Calculated properties

compound	symmetry	case	measured	method	WF [eV]
V2GaN	P63/mmc	(10-10) surface	-	r²SCAN	3.93
HfZr2Si2	P4/mbm	(310) surface	-	r²SCAN	3.81
Ba₂S (112)	No. 129	-	-	r²SCAN	2.12
TiNiSi-type LaPdSn (210)	-	-	-	PBEsol	3.35
ZrTaOs	Imma	(013) surface	-	r²SCAN	4.02
MgNb₂N₃ (21-30)	No. 193	-	-	r²SCAN	3.28
Sc₃Cu (210)	No. 62	-	-	r²SCAN	3.28
NiCrTe₄ (100)	No. 12	-	-	r²SCAN	5.05
Pb2Se3	P-3m1	(01-12) surface	-	r2SCAN+rVV10	4.82
RhAs	Pnma	(011) surface	-	r²SCAN	4.88
L12 Ni₃Pt (111)	-	-	-	r²SCAN	4.91
Y3Te2	R-3m	(01-15) surface	-	r²SCAN	3.22
Na₁₃Cd₂ (-211)	No. 2	-	-	r2SCAN+rVV10	2.94
fcc yttrium (331)	-	-	Y (P63/mmc): work function = 3.1 eV (photoelectric measurement)	r²SCAN	3.06
FeB-type hafnium monoboride (210)	No. 62	-	-	PBEsol	3.98
InSb-IV	Cmcm	(100) surface	InSb (F-43m): work function = 4.77 eV (300 K, photoelectric emission)	r2SCAN+rVV10	4.27
Mg₂ZrCu (116)	No. 139	-	-	r²SCAN	3.66
Nb3O	R-3c	(10-11) surface	-	r²SCAN	3.63
Y6CoBi2	Imm2	(010) surface	-	r2SCAN+rVV10	3.22
Co2VSi	Fm-3m	(111) surface	-	r²SCAN	4.84
Sc₂ZnN (10-10)	No. 194	-	-	r²SCAN	2.68
Sc₂SiTe (010)	No. 63	-	-	r²SCAN	3.81
Nb3B2	P4/mbm	(211) surface	Nb3B2 (P4/mbm): work function = 3.37 eV (298 K)	r²SCAN	3.88
CoGe₂ (cobalt digermanide)	No. 64	(311) surface plane, no spin	-	r²SCAN	4.69